We ran PET-OMat-S+D3(BJ) (machine-learned potential) on Sc3InGa2N6 [P3m1] and found that its elastic constant C44 is 87.35 GPa, its Poisson's ratio (Hill average) is 0.283, its longitudinal speed of sound in a polycrystal is 7.467 km/s, its transverse speed of sound in a polycrystal is 4.104 km/s and its elastic Debye temperature is 614.0 K.
When Al<sub>2</sub>Ni<sub>2</sub>FeLu<sub>12</sub> [I4/mmm, #139] is calculated with PBE, the net magnetic moment is 0.0 μB/atom.
We ran PBE on Pb2ZrSnO6 [Pmm2] (-1.5% uniaxial strain along [100]) and found that its volume is 15 Å³/atom.
When Ga5AlP4As2 [Cm] is calculated with HSE06@PBE, the theoretical smallest direct gap is 2.147 eV.
We ran MACE-MPA-0 (machine-learned potential) on VHfO<sub>4</sub> [P2<sub>1</sub>/c, #14] (under uniaxial strain of -0.8% in the [010] direction) and found that its volume is 12 Å³/atom.
We ran rev-vdW-DF2 on TiHf<sub>3</sub>CN<sub>3</sub> [P4mm, #99] ((110) biaxial strain, ε = -2%) and found that its density of states within about 0.2 eV of the Fermi level is 0.300 states/eV per atom.
When GaInO<sub>3</sub> [R-3, #148] (+1.6% biaxial strain in (0001), no Poisson relaxation) is calculated with PBE+D3(BJ), the theoretical band gap is 1.4 eV. Experiment gives unstrained GaInO3 (β-Ga2O3 type, C2/m) a band gap of 3.3 eV (approximate).
When Mn2CoNi [P4/mmm] is calculated with PET-OMat-S (machine-learned potential) (remark: without LO-TO splitting), the highest zone-center phonon frequency is 264 cm-1.
When YAl3N4 [P-43m] is calculated with SevenNet-l3i5 (machine-learned potential), the formation energy is -1.2 eV/atom.
When Fe<sub>2</sub>V<sub>3</sub>LiO<sub>8</sub> [R3m, #160] is calculated with PBE+U, the largest spin moment on one atom is 4.280 μB.
When VTi<sub>3</sub>C<sub>2</sub>N<sub>2</sub> [R-3m, #166] is calculated with PET-OMAD-S (machine-learned potential), the volume is 9 Å³/atom.
When CuAu-ordered AlGaN<sub>2</sub> is calculated with GW (G₀W₀@PBEsol), the theoretical smallest direct gap is 4.101 eV.
When VHf<sub>2</sub>IrO<sub>8</sub> [Cmm2, #35] is calculated with MACE-MPA-0 (machine-learned potential), the shear modulus (Hill average) is 80.08 GPa, the Young's modulus (Hill average) is 213.6 GPa, the Poisson's ratio (Hill average) is 0.334, the longitudinal speed of sound in a polycrystal is 6.124 km/s, the transverse speed of sound in a polycrystal is 3.060 km/s and the elastic Debye temperature is 449.1 K.
When PbTiSr<sub>2</sub>O<sub>6</sub> [Amm2, #38] (under 12 GPa pressure) is calculated with MACE-MPA-0 (machine-learned potential), the volume is 13 Å³/atom.
We ran PW91 on Ga<sub>3</sub>Co [P4<sub>2</sub>/mnm, #136] and found that its density of states within about 0.4 eV of the Fermi level is 0.397 states/eV per atom.
We ran PBE on AlCoCu<sub>2</sub> [P-3m1, #164] (under uniaxial strain of +1.5% in the [0001] direction) and found that its density of states within about 0.4 eV of the Fermi level is 0.685 states/eV per atom, its largest spin moment on one atom is 1.723 μB, its energy relative to the unstrained cell is 1.814 meV/atom and its uniaxial stress, positive in tension is 3.176 GPa.
We ran PBEsol on a free-standing 2D crystal of SnTaS<sub>4</sub> (-0.75% in-plane uniaxial strain perpendicular to the shortest lattice vector) and found that its lattice constant a is 3.505 Å, its lattice constant b is 6.378 Å, its mean distance to the nearest neighbour is 2.477 Å, its height between the outermost atoms is 2.892 Å, its shortest distance from S to its first shell of neighbours is 2.443 Å and its longest distance from S to its first shell of neighbours is 2.617 Å.
When a free-standing 2D crystal of Ta<sub>2</sub>BiYO<sub>4</sub>S<sub>4</sub> is calculated with HSE06, the theoretical band gap is 2.7 eV.
When CuY<sub>2</sub>CsS<sub>4</sub> [Cmcm, #63] is calculated with r²SCAN+rVV10, the mean electron effective mass is 0.64 m_e.
We ran GW (G₀W₀@PBE) on AlGa<sub>3</sub>O<sub>6</sub> [R3, #146] and found that its theoretical band gap is 5.4 eV. As measured, Al0.5Ga1.5O3 (alloy, monoclinic beta, C2/m) has a band gap of 5.15 eV (film, XPS energy loss onset).
We ran r2SCAN on Cs<sub>2</sub>TiF<sub>6</sub> (caesium hexafluorotitanate) [P-3m1, #164] (under uniaxial strain of -1.2% in the [1-100] direction) and found that its energy relative to the unstrained cell is 0.409 meV/atom and its uniaxial stress, positive in tension is -0.429 GPa.
We ran rSCAN on BiFe [Cmcm, #63] (remark: not the ground state) and found that its net magnetic moment is 0.0 μB/atom.
When TlAsS<sub>2</sub> [R-3m, #166] is calculated with r2SCAN, the density is 6.223 g/cm³, the mean distance to the nearest neighbour is 2.739 Å, the lattice constant a is 3.786 Å, the lattice constant c is 22.14 Å and the mean distance from the As site to its 6 nearest neighbours is 2.598 Å. As measured, TlAsS2 (lorandite, P21/c) has a density of 5.53 g/cm³.
When In4Ga2P3Sb3 [Cm] (-0.8% biaxial strain in the (001) plane) is calculated with PBEsol, the energy relative to the unstrained cell is 1.071 meV/atom and the mean in-plane stress, positive in tension is -0.746 GPa.